Compound; Symmetry; System; Method; Remark; Result; experimental value
In3Ir3Si4; Im-3m; -; PBE; -; "density 9.67 g/cm³; cohesive energy 5.10 eV/atom; states at Fermi level 0.32 per eV per atom"; -
Bi2Ge7Te10; Cm; -; r²SCAN+rVV10; -; "density 6.62 g/cm³; energy above competing phases 34 meV/atom; cohesive energy 3.18 eV/atom"; -
CdCO3 (cadmium carbonate); P-62c; -; r2SCAN; -; calculated band gap 3.10 eV; -
FeMnKF7; Imma; -; r²SCAN+U; -; volume 14.9 Å³/atom; -
SiO2 (silicon dioxide); Ama2; -; r2SCAN; -; volume 15.1 Å³/atom; SiO2 (P3221): volume = 12.55 Å³/atom (diffraction)
CPNCl2; P2_1; -; r²SCAN+D4; -; calculated band gap 3.55 eV; -
Ga4Au2Mg3; I4/mmm; -; PBE; -; "density 7.32 g/cm³; energy above competing phases 54 meV/atom; cohesive energy 2.62 eV/atom; states at Fermi level 0.33 per eV per atom"; -
InCu5Ti2; P4/mmm; -; r2SCAN; -; "shear modulus 57 GPa; Young's modulus 151 GPa"; -
SnCdSr2; Fm-3m; -; r2SCAN; -; volume 32.9 Å³/atom; -
SmCrO3 (samarium chromite); Imma; -; PBE; -; volume 11.4 Å³/atom; SmCrO3 (Pm-3m): volume = 11.50 Å³/atom (diffraction)
Ni2MnZr; Fm-3m; -; r2SCAN; -; "largest atomic moment 3.99 μB; magnetisation 1.02 T; size of the spin polarisation at Fermi level 9 %; lead of parallel spins over the best other order 11 meV per magnetic atom"; -
LiZrIrSn; F-43m; start: r²SCAN; GW (G0W0@r²SCAN); -; calculated band gap 1.98 eV; -
AlTi2Ge2; Pmmn; -; r2SCAN; -; net magnetic moment 0.00 μB/atom; -
HfBrCl2; Amm2; -; r²SCAN+rVV10; -; formation energy -1.84 eV/atom; -
KCrH3; P63/mmc; -; r2SCAN; the magnetic order is undecided; "largest atomic moment 2.81 μB; magnetisation 0.00 T; size of the spin polarisation at Fermi level 0.0 %; lead of parallel spins over the best other order -2 meV per magnetic atom"; -
NbRuGe; Pnma; -; r2SCAN; -; "density 9.54 g/cm³; energy above competing phases 12 meV/atom; cohesive energy 6.00 eV/atom; states at Fermi level 0.73 per eV per atom"; -